Crystal, Space group, Case, Method, Calculated minimum direct band gap [eV], observed
wurtzite cadmium telluride, -, biaxially strained by -1% in the (11-20) plane, PBE0, 2.172, "CdTe (P63mc): band gap 1.47 eV (film, UV-Vis absorption)"
Sr2ZrTiO6, P4/mmm, 6 GPa, GGA-PBEsol, 2.080, -